WSSe in P-6m2, #187, biaxial ε_∥ = -1%, (0001) plane by GFN1-xTB (tight binding) => volume 18 A^3/atom
anatase (titanium dioxide), initial symmetry C2/c by Buckingham (force field) => volume 11 A^3/atom; vs lab value: volume 11.36 Å³/atom (diffraction)